Calculated properties

Calculations on Ge3N4 (P6_3/m) with r²SCAN yield a bulk modulus B0 of 126 GPa. When Ge3N4 (Fd-3m) is measured, the bulk modulus is 322 GPa (laser ultrasonics).

With HSEsol, we obtain for HfGeO4 (C2) a calculated band gap Eg of 5.04 eV.

With r²SCAN+rVV10, we obtain for LiCuP6O16 (P1) an enthalpy of formation of -2.11 eV atom⁻¹.

Calculations on cristobalite-type BAsO4 (I-4) with HSE yield a calculated band gap Eg of 6.86 eV.

Calculations on the (010) surface of Nb2WMo2O14 (Cm) with HSE06, as a correction to r²SCAN+rVV10 (remark: the crystal distorts in a learned potential) yield an ionization potential from the HSE06 hybrid functional of 9.41 eV and a depth of the HSE06 conduction band edge below the vacuum level at the most stable surface of 6.26 eV.

Calculations on Ti5NiCd2 (P4mm) with r²SCAN yield a ρ of 6.38 g cm⁻³, a decomposition energy ΔEd (compound minus competing phases) of 36 meV atom⁻¹, an energy of cohesion of 3.90 eV atom⁻¹ and a DOS at the Fermi level of 0.65 per eV per atom.

With r²SCAN, we obtain for ordered In0.5Al0.5Cl2 (Pnma) a ρ of 2.64 g cm⁻³, a decomposition energy ΔEd (compound minus competing phases) of -50 meV atom⁻¹ and an energy of cohesion of 3.43 eV atom⁻¹.

Calculations on TiTa6V12WS38 (P1) with HSE yield a calculated band gap Eg of 0.63 eV.